First-principles data

| Crystal | Symmetry | Case | Functional | Remark | Result | experiment |
|---|---|---|---|---|---|---|
| triclinic BiO6VZn2 | #2 | - | HSE | - | computed lowest direct bandgap 4.08 eV | band gap = 2.4 eV (powder, diffuse reflectance) |
| CuAu-I ordered As2GaIn | #115 | - | a fit to the RPA's screening (on r²SCAN's bands) | - | inverse screening length μ 1.19 Å⁻¹ | - |
| tetragonal HgMgSe4Zn2 | #121 | Cl interstitial (Cl_i) | r²SCAN+rVV10, against HSE06's band edges | - | donor transition level below the conduction band minimum 0.50 eV; acceptor ionization energy 1.48 eV; depth of the deepest CTL from the closest band edge 0.50 eV | - |
| triclinic Ag8Ge4S7Se4Te | #1 | - | r²SCAN, without spin-orbit coupling, over all directions | - | electron effective mass 0.16 m₀ | - |
| rhombohedral In3Te2 | #166 | (01-18)-oriented surface | r²SCAN+rVV10 | - | E_vac − E_F 4.35 eV | - |
| orthorhombic Ga15Ir24La8Mn | #35 | - | r²SCAN | the magnetic order is undecided | maximum local magnetic moment 3.47 Bohr magnetons; net magnetization 0.05 T; absolute value of the spin polarization at E_F 0.00 %; energy gain of the FM state over the most stable alternative spin configuration -1 meV per magnetic atom | - |
| LiCuZrTe3 | Pnma | - | r²SCAN | - | magnetic moment 0.00 μ_B/atom | - |
| Ag2ZnSnTe4 | I-4 | - | the study of doping limits (r²SCAN+rVV10, against HSE06's band edges) | - | depth of the n-type pinning level below the bottom of the conduction band 0.28 eV; p-type doping limit above the VBM -0.04 eV; lower of the n-type and p-type doping limits -0.04 eV | - |
| cubic strontium pyrotantalate | #227 | - | the study of doping limits (r²SCAN, against HSE06's band edges) | - | p-type doping limit above the VBM 0.63 eV | - |
| orthorhombic S2TeTm2 | #71 | - | HSE06 with spin-orbit coupling where it matters, averaged at 300 K, over all directions | without spin-orbit coupling | HSE06 mean hole effective mass m_h* 0.38 m₀ | - |
| orthorhombic Co2MnY2 | #64 | - | r²SCAN | - | D_calc 6.12 g cm⁻³; energy relative to competing phases 75 meV/atom; energy of cohesion 4.25 eV/atom; total density of states (TDOS) at E_F 0.70 per eV per atom | - |
| β-B2O3 | Cmc21 | - | DD-RSH-CAM | - | computed band-gap energy 12.96 eV | B2O3 (phase not stated): band gap = 9.0 eV |